DFT results

Compound & Symmetry & System & expt. & Method & Remark & Result \\
\hline
K$_{3}$FrF$_{4}$ & Cmmm, orthorhombic & - & - & r²SCAN+SOC & - & conduction-band effective mass 0.46 m_e \\
InAl2NAs2 & P3m1 & - & - & vdW-DF3-opt2 & - & c$_{44}$ 31.58 GPa; Poisson's ratio from the Hill-averaged bulk and shear moduli 0.294; Vickers hardness H$_{V}$ from an empirical formula 5.640 GPa; longitudinal acoustic velocity (polycrystalline average) 5.333 km s⁻¹; transverse wave speed c$_{T}$ in a polycrystalline solid 2.879 km s⁻¹; Debye temperature from elastic constants 350.0 K \\
In$_{4}$BaGeSi$_{2}$ & P4/mmm, tetragonal & - & - & PBEsol & - & volume per atom 25.3 A^3/atom \\
Ti6MoW3Al2 & I4mm & - & - & r2SCAN & - & computed E$_{gap}$ 0.00 eV \\
Ga$_{2}$Sc$_{2}$InYN$_{6}$ & Cm, monoclinic & on the lattice of YInSc2Al2N6 & - & r2SCAN & - & lowest optical phonon frequency at Γ (imaginary shown as negative) 99.50 1/cm; average high-frequency dielectric constant 8.245; zero-frequency electronic refractive index (directional average) 2.872 \\
ZB indium phosphide & - & +2% biaxial strain in the (110) plane & unstrained InP (F-43m): volume = 25.27 Å³/atom (diffraction) & r²SCAN0 & - & volume per atom 26.0 A^3/atom \\
RhYTe & F-43m, cubic & - & - & r2SCAN & - & unit cell dimension a 6.504 Å; crystallographic density D$_{x}$ 7.712 g/cm3; mean nearest-neighbour distance 2.816 Å \\
MgIn2SnS4 & I-42m & - & - & r²SCAN+rVV10 & doubtful: the gap is so narrow that the bands may be inverted & conduction-band effective mass 0.29 m_e \\